Computed values

With GGA-PBEsol, we obtain for monoclinic ordered In0.5Ga0.5Sb (space group Pm, monoclinic) a volume of 31.6 Å3/atom.
Calculations on anhydrite (CaSO4) (space group Cmcm, orthorhombic) with r2SCAN meta-GGA yield a volume of 12.6 Å3/atom. In experiments on CaSO4 (Cmcm), the volume is 12.73 Å³/atom (diffraction).
Calculations on tetragonal NiCuAl2 (space group P4/mmm, tetragonal) (biaxially strained by +1.2% in the (001) plane) with GGA-PBEsol yield a volume of 12.3 Å3/atom.
Calculations on InGaSbBi (space group R3m) (-1.5% biaxial strain in the (10-10) plane) with PET-MAD-S 1.6 (machine-learned potential) yield a volume of 33.0 Å3/atom.
With MACE-MPA-0 (machine-learned potential), we obtain for HfZrNb2O8 (space group Pmm2) a volume of 11.2 Å3/atom.
Calculations on orthorhombic TiVO4 (space group Cmmm, orthorhombic) (biaxially strained by -0.8% in the (100) plane) with GGA-PBEsol yield a volume of 9.9 Å3/atom.
Calculations on orthorhombic WTiO4 (space group Cmmm, orthorhombic) with CHGNet 0.3.0 (machine-learned potential) (remark: doubtful: it relaxed to a cell whose proportions differ from the given one's by over 8%) yield a volume of 11.5 Å3/atom.
Calculations on HfCrCSi (space group R3m) (at 6 GPa) with PBE+rVV10L yield a volume of 12.7 Å3/atom.
With GGA-PBEsol, we obtain for orthorhombic HgZn2Se3 (space group Immm, orthorhombic) a volume of 20.0 Å3/atom.
Calculations on cubic CaSnO3 with WC yield a volume of 13.3 Å3/atom. Experiment gives it a volume of 10.97 Å³/atom (diffraction).
Calculations on orthorhombic TiGeO4 (space group Cmmm, orthorhombic) with PET-OMat-S+D3(BJ) (machine-learned potential) yield a volume of 10.1 Å3/atom.
With GGA-PBE, we obtain for monoclinic Au9HgSn2 (space group C2, monoclinic) a volume of 19.3 Å3/atom.